With Ziman's formula (on r2SCAN's electron-phonon coupling, with PBEsol's spin-orbit correction), we obtain for Mg6GeSb [P4/nmm] (spin-orbit: if heavy) a phonon-limited TCR at room temperature (r2SCAN, including any SOC correction) of 0.370 % per K.
With r²SCAN, we obtain for the lithium hafnium nitride LiHf3N4 [Pm-3m] a minimum plasma energy over polarizations of 5.38 eV, a median-to-maximum ratio of the plasma frequencies along the three principal axes of 1, a fraction of incident solar radiation absorbed by a flat surface of 46 %, a luminous transmittance in daylight (10 nm film) of 91 %, a −Re(ε)/Im(ε) at a wavelength of 633 nm of 0.00 and a spectral reflectance at 633 nm of 3 %.
Calculations on Cu21 O1 Te16 [Pm] with r2SCAN, from the optical spectrum yield a ħω_p (Drude) of 2.14 eV.
With r²SCAN, we obtain for the Fe-Co-Al compound Fe5Co6Al [Immm] a largest atomic magnetic moment of 3.10 μB, a spontaneous magnetization of 2.11 T, a spin polarization ratio at the Fermi energy (absolute value) of 48 % and a FM stabilisation energy against the most favourable competing order of 194 meV per magnetic atom.
Calculations on the (102) surface plane of lithium calcium antimonide LiCaSb [Pnma] with r²SCAN yield a γ_surf of 0.73 J/m2.
With r2SCAN, from the optical spectrum, we obtain for Cs2LiCu5Se6 [Pmn21] a ħω_p (Drude) of 2.05 eV.
Calculations on the strontium lanthanum nickel hydride SrLaNiH5 [P2_1/c] with r2SCAN with the gap of HSE06, with independent particles yield a k_film(193 nm) of 1.19 and a film RI at 193 nm of 2.02.
Calculations on zinc-blende boron antimonide with HSE06 yield a computed Eg (direct) of 3.58 eV, a crystallographic density Dx of 6.17 g/cc and an E_hull (compound itself excluded from the hull) of 300 meV atom⁻¹.
Calculations on Cu2 Se3 Si1 [Imm2] with r2SCAN+rVV10 yield a bulk modulus B0 of 76 GPa.
With HSE06, we obtain for Sr2OI2 [Ibam] a computed band-gap energy of 4.42 eV.
With Boltzmann equation in r2SCAN+rVV10, we obtain for the mercury beryllium telluride HgBeTe2 [I-42d] (temperature: 300) a mean phonon thermal conductivity κph at room temperature calculated using r2SCAN with van der Waals corrections of 1.72 W m⁻¹ K⁻¹, a lowest directional κL at room temperature (r2SCAN, phonon BTE) of 1.60 W m⁻¹ K⁻¹, a lattice thermal conductivity anisotropy ratio κ_max/κ_min at room temperature (BTE, r2SCAN) of 1.11, a mean relative spectral width of the phonon modes at room temperature from Boltzmann transport theory at the r²SCAN level of 2.40 % and a coherence fraction κC/(κP + κC) at room temperature from r2SCAN BTE calculations of 5.00 %.
Calculations on chromium nitride [P-6m2] (spin-paired calculation) with r²SCAN yield a volume per atom of 7.9 Å3/atom. In experiments on CrN (Fm-3m), the volume is 8.92 Å³/atom (diffraction).
Calculations on the strontium copper nickel oxide Sr2CuNiO4 [Amm2] with r2SCAN+U yield a largest atomic magnetic moment of 1.58 μB, a spontaneous magnetization of 0.00 T and a FM stabilisation energy against the most favourable competing order of -94 meV per magnetic atom.
With Boltzmann equation in the hybrid HSE06, with Au's mass set to 63.5, we obtain for the iron gold oxide FeAuO2 [R-3m] (temperature: 300, mass of: Au, mass: 63.5) a mean relative phonon linewidth at room temperature (BTE, HSE06, one element's mass changed) of 1.89 %, a proportion of lattice thermal conductivity due to interband phonon tunnelling at room temperature (Boltzmann transport, HSE06, modified mass for one element) of 1.07 %, a relative contribution of four-phonon processes to the scattering of heat-carrying modes at room temperature, from the HSE06 Boltzmann transport equation with the atomic mass of one element modified of 11.5 % and a MFP above which phonons carry half of the heat at room temperature (HSE06 Boltzmann transport, mass of one element altered) of 78.0 nm.
Calculations on Ge1 Mo1 Si1 [I4mm] with r²SCAN yield a magnetic moment per atom of 0.00 μB/atom.
With r2SCAN+rVV10 with independent particles and HSE06's gap, we obtain for As1 Ge1 H1 [P3m1] a difference in optical absorption threshold between polarizations of 0.22 eV, an ion-clamped dielectric constant within the independent-particle approximation (IPA) of 7.43, a theoretical maximum solar cell efficiency for a film 500 nm thick of 10.6 % and an absorption coefficient at 589 nm of 0.00 per μm.
With r2SCAN with independent particles and G0W0's gap, we obtain for Ca1 N3 O3 Ta2 Y1 [R3] (gap: G0W0, wavelength: 589, thickness: 500) a difference in optical absorption threshold between polarizations of 0.03 eV, an absorption coefficient at 589 nm of 0.00 per μm, a theoretical maximum solar cell efficiency for a film 500 nm thick of 1.9 %, an ion-clamped dielectric constant within the independent-particle approximation (IPA) of 6.30 and an Abbe's number of 12.5.
Calculations on the (10-12) Be1 Ga4 Mg1 Mn2 Mo3 O16 surface [P3m1] with r²SCAN (remark: may be polar) yield a γ_surf of 1.38 J/m2.
With PBEsol, we obtain for the scandium silicide Sc7Si12 [P6/m] a volume per atom of 16.6 Å3/atom.
With r²SCAN, we obtain for chalcopyrite BeCN2 a bulk modulus B0 of 332 GPa.
With PBEsol, we obtain for N3 O1 Sc3 Zr1 [Pm-3m] a magnetic moment per atom of 0.00 μB/atom.
With r2SCAN+rVV10, we obtain for Sb4 Se5 Te1 [R3m] a crystallographic density Dx of 5.96 g/cc, an E_hull (compound itself excluded from the hull) of 16 meV atom⁻¹ and a cohesive energy Ec of 2.97 eV/atom.
Calculations on Be2 Ge1 O4 [I-42d] with DD-r2SCANH with spin-orbit coupling yield a computed band-gap energy of 7.81 eV.
With r2SCAN+DMFT at 600 K with a fixed double counting, paramagnetic, with an assumed rate for phonons, we obtain for Co2MnSn [Fm-3m] (double counting: fixed, bands: r2scan, kelvin: 600) a ρ_DMFT(600 K) of 176 μΩ cm.